First-principles data

titanium disulfide (P-3m1, #164), +0.5% (0001) biaxial strain by PBE+D3(BJ) (remark: without LO-TO splitting) -> top zone-centre optical mode 379 cm^-1
YLuAl2O6 (P2_1/c, #14) by DFT (PBEsol) -> E_f -3.18 eV atom⁻¹
ordered Zr0.5Ti0.5Si (Pmmm, #47) by PET-OMat-S (machine-learned potential) -> E_f -0.51 eV atom⁻¹
rutile TiO2 (P42/mnm) by DFT (PBE) -> computed energy gap 1.88 eV; vs experiment: band gap = 3.0 eV (rutile)
Ta2TiN3 (P-6m2, #187), 4 GPa by DFT (PBEsol) (remark: doubtful: the average over energy may be far from the value at the Fermi level itself, and can even change the other way) -> density of electronic states g(E) within roughly 0.2 eV on either side of the Fermi level 0.411 states/eV per atom
Rb2Ni3S4 (Fmmm, #69) by WC -> E_f -0.82 eV atom⁻¹
niobium pentoxide (Pmmn, #59) by DFT (r2SCAN) -> mean atomic volume 14.0 A^3/atom; vs experiment: Nb2O5 (C2/c): volume = 11.91 Å³/atom (diffraction)
PbSnO2 (P4mm, #99) by rev-vdW-DF2 -> lowest ω_opt(Γ) (< 0 if imaginary) 97.71 cm^-1
B2 MgAg (Pm-3m), -1.5% uniaxial strain along [110] by EAM (force field) (remark: without LO-TO splitting) -> top zone-centre optical mode 245 cm^-1
Ba2PbSnO6 (P4/mmm, #123) by r2SCAN+rVV10 (remark: doubtful: it includes the strain energy of another functional's geometry) -> E_f -2.32 eV atom⁻¹
ordered W0.5Mo0.5N (P3m1, #156), uniaxially strained by +1.2% along [11-20] by DFT (PBEsol) -> density of electronic states g(E) within roughly 0.2 eV on either side of the Fermi level 0.341 states/eV per atom, energy relative to the unstrained structure 2.373 meV atom⁻¹, uniaxial stress σ (positive in tension) 6.407 GPa
Au2Si (P6_3/mmc, #194) by DFT (PBEsol) -> ρ 13.81 g cm⁻³, ⟨dNN⟩ 2.698 Å, unit-cell edge length a 4.457 Å, c lattice constant 5.897 Å, Si-site bond length averaged over the 11 nearest neighbours 2.856 Å